Calculated properties

Q: What does DFT (PBEsol) give for InAlAsSb in Pm?
A: The ΔH_f is -0.17 eV/atom.

Q: What does PBE+D3(BJ) give for WMoS3Se in P3m1 (at 1 GPa)?
A: The volume change is -1.796 %.

Task: estimate the PET-OMat-S (machine-learned potential) result for Ru4Sn3Si in R3.
Answer: ΔH_f -0.09 eV/atom

Task: estimate the DFT (PBEsol) result for CeAlGe in I4₁md (-3% [100] uniaxial strain).
Answer: c lattice constant 14.84 angstrom, density ρ 6.218 g cm⁻³, mean distance to the closest neighbouring atom 2.677 angstrom, minimum first-shell distance around Al 2.420 angstrom, largest Al–ligand distance in the first coordination shell 2.446 angstrom and average transverse strain 0.960 %
Measurements on unstrained CeAlGe (I41md) find a = 4.285, c = 14.702 Å (powder X-ray diffraction).

Task: estimate the DFT (PBEsol) result for ordered In₀.₅Sc₀.₅N in C2/m.
Answer: mean atomic volume 11.9 A^3/atom

Q: What does PBE+U give for Gd₄IrGa₁₂ in Im3̄m?
A: The cell parameter a is 8.687 angstrom.

Task: estimate the PET-OMat-S (machine-learned potential) result for Co₃Ni₂Si₁₀ in R3̄m ((112̄0) biaxial strain, ε = -3%).
Answer: E_strained − E_unstrained 20.86 meV per atom and average in-plane stress (tensile positive) -9.399 GPa

Task: estimate the PBE+U result for Ag6MnO5 in Cmcm.
Answer: ΔH_f -0.57 eV/atom

Task: estimate the DFT (PBE) result for NaMnF₄ in P2₁/c ((001) biaxial strain, ε = +1%).
Answer: mean atomic volume 13.7 A^3/atom
In experiments on unstrained NaMnF4 (P21/c), the volume is 12.78 Å³/atom (diffraction).

Q: What does r2SCAN meta-GGA give for La₂Y₂Si₃ in P6̄m2 (pressurized to 3 GPa)?
A: The mean atomic volume is 30.0 A^3/atom.

Q: What does r2SCAN+rVV10 give for MnCrAl₂ in Fm3̄m?
A: The D(E) averaged from about 0.2 eV below to about 0.2 eV above E_F is 0.385 states/eV per atom, the Fermi-surface average of v_F is 4.504 10⁵ m/s, the spin polarisation in the vicinity of the Fermi level is -66.64 % and the maximum spin magnetic moment on a single atom is 2.457 Bohr magnetons.

Task: estimate the r2SCAN0 result for CaMgNH in I4₁md ((100) biaxial strain, ε = +0.75%).
Answer: calculated VBM–CBM gap 3.65 eV